DFT results

Q: What does PBE give for AsSbSTe2 (space group C2/m)?
A: The average volume per atom is 29.6 A^3/atom.

Task: estimate the HSE06@PBE result for a (110) slab of Cs2SiF6 (cesium fluorosilicate) (space group No. 225) (12.5 Å thick layer).
Answer: CBM depth below vacuum 1.07 eV

Q: What does PBEsol give for HgZnTe2 (space group P-4m2)?
A: The calculated HOMO-LUMO energy gap ΔEHL is 0.064 eV.

Task: estimate the rVV10 result for a two-dimensional structure of FeMnCl4 (space group No. 12) (layer number N = 1).
Answer: formation energy -0.98 eV/atom

Q: What does r²SCAN give for ordered PbSe0.75S0.25 (space group No. 221)?
A: The K0 is 53 GPa.

Task: estimate the SevenNet-l3i5+D3(BJ) (machine-learned potential) result for a two-dimensional structure of Ga3In3S2Se4 (space group No. 8) (layer number N = 1).
Answer: formation energy -0.49 eV/atom

Q: What does PBE+D3(BJ) give for ReMoS4 (space group No. 12)?
A: The lattice parameter along the a axis is 24.68 Å, the unit cell dimension b is 3.113 Å, the unit-cell edge length c is 5.447 Å, the ρ_calc is 6.673 g/cc, the avg. NN distance rNN is 2.386 Å and the cell angle beta (conventional cell) is 102.6 deg.

Q: What does PET-OMat-S (machine-learned potential) give for Ga substituting for Zn (site 2 of 3) in Mg2Zn3O5 (space group R3m) (1 in 9)?
A: The substitution energy E_sub is -0.04 eV.

Task: estimate the PW91 result for rhombohedral LAO (space group No. 167).
Answer: calculated bandgap 4.06 eV
As measured, it has a band gap of 5.6 eV (perovskite).

Q: What does RPBE give for a (100) slab of Ag2Se (silver selenide) (space group No. 63) (4.5 Å thick layer)?
A: The calculated direct gap Eg,dir is 2.100 eV.
In the lab, bulk Ag2Se (P212121) shows a band gap of 0.2 eV (polycrystal).

Q: What does PBE+D2 give for AlGaNAs (space group No. 156)?
A: The electronic density of states near the Fermi level (within about 0.4 eV) is 0.086 states/eV per atom.

Task: estimate the GLLB-SC result for a sheet of BiSb3Se2Te4 (space group Cm) (1 layer).
Answer: conduction-band effective mass 0.12 m₀

Q: What does PBEsol give for a neutral Al vacancy in GaAlBi2 (space group P3m1) (36-atom cell)?
A: The average outward movement of the atoms coordinating the defect site is -0.401 Å and the maximum atomic displacement in the host lattice is 0.451 Å.

Q: What does HSE06@PBE give for SiGe2N4 (space group No. 11)?
A: The calculated widest band gap in the vicinity of the Fermi level is 4.255 eV and the calculated HOMO-LUMO energy gap ΔEHL is 4.255 eV.

Task: estimate the PBE result for the point defect Vac_H^{0} in K2PtH6 (potassium hexahydridoplatinate) (space group No. 225) (cell size N_atoms = 36).
Answer: net spin magnetisation per cell 1 μ_B and maximum atom-resolved spin moment 0.289 μ_B

Task: estimate the PBE result for fluorite-type lutetium dihydride.
Answer: electronic density of states near the Fermi level (within about 0.4 eV) 0.195 states/eV per atom

Q: What does PBEsol give for the Al2NP(11-20) surface (space group No. 156) (8.7 Å thick layer)?
A: The CBM depth below vacuum is 4.04 eV.

Task: estimate the r²SCAN result for the point defect Ge_As in Al3NPAs (space group No. 156) (doped with 25% germanium).
Answer: lattice parameter along the a axis 3.631 Å, unit-cell edge length c 9.191 Å, mean dopant-site bond length (CN = 4) 2.392 Å and volume change per atom -0.434 %

Q: What does GLLB-SC give for BiTlSeTe (space group No. 160)?
A: The conduction-band effective mass is 0.14 m₀.

Task: estimate the MACE-MPA-0 (machine-learned potential) result for the monoclinic zirconium dioxide(100) surface (space group No. 14) (15.2 Å thick layer).
Answer: E_surf 1.29 J/m2
As measured, ZrO2 (monoclinic, P21/c) has a mean surface energy of 1.9 J/m² (surface enthalpy, derived from experimental data).

Task: estimate the PBE0@PBE result for a two-dimensional structure of ordered In0.375Ga0.625Se (space group No. 8) (2-layer slab).
Answer: calculated direct gap Eg,dir 2.600 eV

Task: estimate the PBE result for the ordered Ga0.4Al0.6P0.6As0.4(100) surface (space group No. 44) (7.9 Å thick layer).
Answer: E_surf 0.74 J/m2

Q: What does PBEsol give for the ordered Ga0.6Al0.4P(11-20) surface (space group No. 160) (7.8 Å thick layer)?
A: The calculated bandgap is 1.26 eV.

Q: What does MACE-MPA-0+D3(BJ) (machine-learned potential) give for Al8Te2Se3S3 (space group P3m1)?
A: The formation energy is -0.61 eV/atom.